Simulation summary

When high cristobalite (SiO2) is calculated with optB88-vdW, the average volume per atom is 17 Å^3/atom. Experimentally, SiO2 (Fd-3m) has a volume of 15.04 Å³/atom (diffraction).
When hexagonal CuBC in No. 187 is calculated with LDA, the average volume per atom is 8 Å^3/atom.
When rhombohedral ZrPd4AuZn2 in No. 166 (at 10 GPa) is calculated with GGA-PBE, the average volume per atom is 15 Å^3/atom.
When trigonal LaLuAl2O6 in No. 164 is calculated with r²SCAN, the average volume per atom is 12 Å^3/atom.
We ran GGA-PBEsol on tetragonal ZrNbCN in No. 123 and found that its average volume per atom is 11 Å^3/atom.
We ran GGA-PBE on PbFCl-type PrOCl in No. 129 and found that its average volume per atom is 19 Å^3/atom. Experimentally, it has a volume of 18.63 Å³/atom (diffraction).
We ran PET-OMat-S (machine-learned potential) on tetragonal Mn3PtF8 in No. 111 and found that its average volume per atom is 13 Å^3/atom.
When trigonal InB2N3 in No. 156 (-2.4% uniaxial strain along [0001]) is calculated with PET-MAD-S 1.6+D3(BJ) (machine-learned potential), the average volume per atom is 9 Å^3/atom.
When monoclinic AlScN2 in No. 12 is calculated with PET-OMAD-S (machine-learned potential), the average volume per atom is 10 Å^3/atom.
When NbVC in P3m1 is calculated with GGA-PBE, the average volume per atom is 13 Å^3/atom.
When tetragonal BaPd2Bi2 in No. 123 is calculated with MACE-MPA-0 (machine-learned potential) (remark: doubtful: it relaxed to a cell whose proportions differ from the given one's by over 8%), the average volume per atom is 29 Å^3/atom.
We ran GGA-PBEsol on cubic CdHg3Se4 in No. 215 (-0.5% biaxial strain in the (001) plane) and found that its average volume per atom is 29 Å^3/atom.
When trigonal W2MoO9 in No. 164 (+1% biaxial strain in the (0001) plane) is calculated with GGA-PBE, the average volume per atom is 14 Å^3/atom.
We ran PET-OMat-S (machine-learned potential) on cubic Ti3AlN in No. 221 and found that its average volume per atom is 14 Å^3/atom.
We ran SevenNet-l3i5 (machine-learned potential) on InAl2Sb3 in P3m1 (+0.5% uniaxial strain along [0001]) and found that its average volume per atom is 32 Å^3/atom.
When α-PbO in P4/nmm is calculated with LDA, the average volume per atom is 19 Å^3/atom. When PbO (P4/nmm) is measured, the volume is 19.65 Å³/atom (30 K, diffraction).
When trigonal MgZnTe2 in No. 156 is calculated with GGA-PBEsol, the average volume per atom is 31 Å^3/atom.
We ran GGA-PBE on wurtzite AlAs in No. 186 and found that its average volume per atom is 24 Å^3/atom. When AlAs (F-43m) is measured, the volume is 22.67 Å³/atom (diffraction).
When tetragonal Ga4P3As in No. 115 is calculated with GGA-PBEsol, the average volume per atom is 21 Å^3/atom.
We ran GGA-PBEsol on orthorhombic KAgO2 in No. 63 and found that its average volume per atom is 19 Å^3/atom.
We ran GGA-PBEsol on monoclinic TaNb2P3 in No. 10 and found that its average volume per atom is 16 Å^3/atom.
We ran r²SCAN on cubic Pd in No. 225 and found that its average volume per atom is 15 Å^3/atom. In experiments on it, the volume is 14.71 Å³/atom (diffraction).
When tetragonal CsPbCl3 in No. 140 is calculated with PET-OMat-S (machine-learned potential), the average volume per atom is 37 Å^3/atom. Experiment gives CsPbCl3 (Pm-3m) a volume of 35.22 Å³/atom (diffraction).
We ran GGA-PBE on rhombohedral Nb7Ni6 in No. 166 (+1% biaxial strain in the (0001) plane) and found that its average volume per atom is 15 Å^3/atom.